DFT results

NbWC (space group P4/nmm) / MACE-MPA-0 (machine-learned potential) / bulk modulus B0: 304 GPa
defect chalcopyrite CdGa2Se4 (space group I-4) / PET-OMAD-S (machine-learned potential) / bulk modulus B0: 36 GPa; vs measured: bulk modulus = 42 GPa (defect chalcopyrite, high-pressure X-ray diffraction)
Sc3CoBC3 (space group Cm) / PET-OMat-S (machine-learned potential) / bulk modulus B0: 164 GPa
Ta2Nb2WC5 (space group R-3m) / PET-MAD-S 1.6 (machine-learned potential) / bulk modulus B0: 255 GPa
ordered Ge0.5Si0.5O2 (space group Cmmm) / MACE-MPA-0 (machine-learned potential) / bulk modulus B0: 246 GPa
Pb3SnS4 (space group P4/mmm) / SevenNet-0 (machine-learned potential) / bulk modulus B0: 50 GPa
rutile TiO2, lattice fixed to that of MoO2 / DFT (PBE) / bulk modulus B0: 142 GPa; vs measured: TiO2 (rutile, P42/mnm): bulk modulus = 209 GPa (from high-pressure experiments)
rock salt InN / DFT (LDA) / bulk modulus B0: 181 GPa; vs measured: bulk modulus = 170 GPa
fcc Fe (space group Fm-3m) / EAM (force field) (remark: not the ground state) / bulk modulus B0: 52 GPa; vs measured: bulk modulus = 127 GPa (fcc, zero-pressure value from linear pressure fit, synchrotron X-ray diffraction)
ScGaAl2Sb4 (space group P4/mmm) / DFT (r2SCAN) / bulk modulus B0: 62 GPa
NaGe3 (space group Pm-3m) / DFT (PBEsol) / bulk modulus B0: 56 GPa
Ti4W3IrSi8 (space group Pm) / PET-MAD-S 1.6 (machine-learned potential) (remark: doubtful: it relaxed to a cell whose proportions differ from the given one's by over 8%) / bulk modulus B0: 175 GPa
TaZr2P3 (space group I4/mmm) / PET-OMat-S (machine-learned potential) / bulk modulus B0: 148 GPa
ordered Cd0.2Hg0.8S (space group P3m1) / PET-OMat-S (machine-learned potential) / bulk modulus B0: 51 GPa
ordered Mg0.25Cd0.25Zn0.5O (space group Pmm2) / MACE-MPA-0 (machine-learned potential) / bulk modulus B0: 109 GPa
NiZnInSn (space group P3m1) / SevenNet-0 (machine-learned potential) / bulk modulus B0: 76 GPa
NbS2 (space group P-3m1) / PBE+D3(BJ) / bulk modulus B0: 53 GPa; vs measured: NbS2 (3-layer polytype, R3m): bulk modulus = 57 GPa (powder X-ray diffraction in a diamond anvil cell to 14 GPa)
Mo3Cr3Sn2 (space group R32) / PET-OMat-S (machine-learned potential) / bulk modulus B0: 146 GPa
bcc Mo / DFT (PBE) / bulk modulus B0: 261 GPa; vs measured: bulk modulus = 261 GPa (fiber)
GaAl2NP2 (space group P3m1) / PET-MAD-S 1.6 (machine-learned potential) / bulk modulus B0: 100 GPa
ordered W0.25Mo0.75S2 (space group P-6m2) / PET-OMAD-S+D3(BJ) (machine-learned potential) / bulk modulus B0: 82 GPa
LiH (space group Fm-3m) / DFT (PBEsol) / bulk modulus B0: 37 GPa; vs measured: bulk modulus = 36 GPa (NaCl)
cubic ReO3 (space group Pm-3m) / r²SCAN+SOC / bulk modulus B0: 265 GPa; vs measured: bulk modulus = 200 GPa (isothermal, linear PV fit)
WMoCSi (space group P3m1) / PET-MAD-S 1.6 (machine-learned potential) / bulk modulus B0: 261 GPa